According to PBEsol, Mn5 Si1 [No. 65] (at 8 GPa) has a lowest optical-branch frequency at the BZ center (negative for an imaginary mode) of 142.9 cm^-1.
At the PBEsol level, ordered In0.5Al0.5O [No. 33] shows a bulk modulus B of 32 GPa.
At the r2SCAN+SOC level, L12 Mn3Ge [No. 221] shows a calculated bandgap of 0.00 eV. Experimentally, Mn3Ge (phase not stated) has a band gap of 0 eV (a metal, no gap).
According to vdW-DF-cx, Fe1 Ga1 [No. 191] has a mean atomic volume of 14.6 Å^3/atom. Measurements on Fe1 Ga1 (R-3m) find a volume of 13.33 Å³/atom (diffraction).
At the PBEsol0+SOC level, ordered Cd0.8Hg0.2Se [No. 160] (at 2 GPa) shows a calculated min. direct gap of 1.458 eV.
At the PBEsol level, HfPtNi2 [P4/mmm] (remark: without LO-TO splitting) shows a highest-frequency Γ mode without LO–TO splitting of 233 cm^-1.
According to PET-MAD-S 1.6 (machine-learned potential), CsRbTe [F-43m] (remark: without LO-TO splitting) has a highest-frequency Γ mode without LO–TO splitting of 80 cm^-1.
At the r2SCAN level, Hg2 Mg1 S3 [No. 36] shows a me* of 0.15 m_e.
According to PBEsol, ordered Sc0.25Al0.75N [No. 160] ((0001) biaxial strain, ε = +1.5%) has a static k value of 10.3. Experimentally, Sc0.25Al0.75N (alloy, wurtzite, P63mc) has a static permittivity of 22 (film, along c, 300 K, capacitance-voltage).
According to vdW-DF, Ir1 La2 [No. 164] has a formation enthalpy of -0.63 eV/atom.
According to HISS, LaRu2In2B [P4/mmm] has a calculated bandgap of 0.00 eV.
At the AM05 level, As1 Br3 Cd3 [No. 6] shows a me* of 0.15 m_e.